Computed values

Ti3Ta3GeSi2 (space group P-62m, No. 189) was studied in r2SCAN+SOC (remark: doubtful: it includes the strain energy of another functional's geometry), where its energy of formation equals -0.60 eV per atom.

ordered GaP0.6Sb0.4 (space group Imm2, No. 44) was studied in r2SCAN, where its energy of formation equals -0.36 eV per atom.

Ti4In2C (space group I4_1/amd, No. 141) was studied in LDA (remark: doubtful: it includes the strain energy of another functional's geometry), where its energy of formation equals -0.51 eV per atom.

Within r2SCAN+SOC, zirconium(IV) telluride (space group C2/m, No. 12) (remark: doubtful: it includes the strain energy of another functional's geometry) is found to have an energy of formation of -0.96 eV per atom. In experiments on ZrTe2 (P-3m1), the formation enthalpy is -294.1 kJ/mol (powder, 298.15 K, fluorine combustion calorimetry).